Simulation summary

Calculations on rhombohedral YSc$_{2}$InN$_{4}$ in R$\bar{3}$m (-1.2% [0001] uniaxial strain) with PBEsol yield a V/N of 12 Å³/atom.
Calculations on La2FeVS6 in Fm-3m with PBEsol yield a V/N of 19 Å³/atom.
With PBEsol, we obtain for orthorhombic lanthanum scandate a V/N of 13 Å³/atom. In experiments on it, the volume is 13.31 Å³/atom (diffraction).
Calculations on monoclinic Y$_{3}$ScSi$_{6}$N$_{8}$O$_{6}$ in Cm (-0.5% [100] uniaxial strain) with PBEsol yield a V/N of 11 Å³/atom.
With r²SCAN, we obtain for rhombohedral Hf$_{2}$Zr$_{2}$NbN$_{5}$ in R3m (-4.5% isotropic strain within the (0001) plane) a V/N of 11 Å³/atom.
Calculations on orthorhombic HfZrSe$_{4}$ in Cmmm with PBEsol yield a V/N of 26 Å³/atom.
Calculations on rhombohedral HfZrCN in R3m (+2% isotropic strain within the (0001) plane) with PBE yield a V/N of 13 Å³/atom.
With PBE, we obtain for Pb2SbPO6 in Fm-3m a V/N of 13 Å³/atom.
Calculations on PbWO5 in Pm with MACE-MPA-0 (machine-learned potential) yield a V/N of 14 Å³/atom.
With rev-vdW-DF2, we obtain for hexagonal WAsI in P$\bar{6}$m2 a V/N of 22 Å³/atom.
Calculations on rhombohedral Al$_{4}$As$_{3}$Sb in R3m (pressurized to 8 GPa) with GFN1-xTB (tight binding) yield a V/N of 21 Å³/atom.
With MACE-MPA-0 (machine-learned potential), we obtain for RuCo2Si6 in P-3m1 (+1% biaxial strain in the (11-20) plane) a V/N of 14 Å³/atom.
With PBEsol, we obtain for trigonal VMoN$_{2}$ in P$\bar{3}$m1 a V/N of 9 Å³/atom.
Calculations on monoclinic Ti$_{6}$CN$_{5}$ in C2/m (+1.5% isotropic strain within the (100) plane) with GFN1-xTB (tight binding) yield a V/N of 9 Å³/atom.
With PBEsol, we obtain for tetragonal NaCuSe in P4/nmm (+2.4% [110] uniaxial strain) a V/N of 18 Å³/atom. When unstrained NaCuSe (P4/nmm) is measured, the volume is 19.11 Å³/atom (diffraction).
Calculations on rock-salt ZnTe in Fm-3m with PET-OMat-S (machine-learned potential) yield a V/N of 24 Å³/atom. Measurements on ZnTe (F-43m) find a volume of 28.08 Å³/atom (diffraction).